First-principles data

Crystal  Space group  Method  Calculated energy gap [eV]  observed
monoclinic ordered K₀.₅Na₀.₅AgCO₃  Cm  an optimally tuned hybrid with spin-orbit coupling  4.3  -
monoclinic ZnBe₂MoN₄  Pc  DD-r²SCANH with spin-orbit coupling  3.4  -
MnTeO3  Cc  r²SCAN+U  2.5  -
rhombohedral MgCd₂WO₆  R3  r²SCANh  3.9  -
cubic SiO₂  I-43m  evGW0  9.9  SiO2 (phase not stated): band gap = 8.6 eV
orthorhombic Na₂CuAs  Cmcm  r²SCANh  1.4  -
trigonal AgYTe₂  P3m1  HSE06 hybrid DFT  1.7  -
rhombohedral SrHgO₂  R-3m  r²SCANh  3.7  -
LiNbO3-type ZnGeO₃  R3c  HSE06 hybrid DFT  3.7  -
Li2FeO4  I-42d  r²SCAN+U  1.7  -
tetragonal Na₃PS₄  P-42₁c  DD-r²SCANH  4.3  band gap = 4.05 eV (powder, UV-vis diffuse reflectance)
monoclinic Na₃In₂RhS₆  C2/m  r²SCANh  2.6  -
KNa(N3)2  P2/m  PBE0  6.5  -
monoclinic Sr₂MgIF₅  C2/m  r2SCAN meta-GGA  4.8  -
trigonal SrGaSiH  P3m1  r²SCANh  1.1  -
KNaCoO3  P21  HSE06 hybrid DFT  3.0  -
hexagonal SbCl₅  P6₃/mmc  optB86b-vdW  1.3  -
RaPt  Fm-3m  r2SCAN meta-GGA  0.2  -
orthorhombic SrSnO₃  Pnma  r²SCANh  3.5  optical gap = 3.88 eV (298 K, direct allowed, undoped sample, UV-visible absorption)
tetragonal KNaO  P4/nmm  HSE06 hybrid DFT  3.8  -
orthorhombic Te₂SO₇  Pmn2₁  DD-r²SCANH with spin-orbit coupling  5.9  -
cubic TcP₂O₇  Pa-3  r2SCAN meta-GGA  2.0  -
monoclinic KAgHg(CN)₃  C2/m  r²SCAN+rVV10  2.7  -
monoclinic Ca(HSO₄)₂·H₂O  C2/c  r²SCAN+rVV10  6.5  -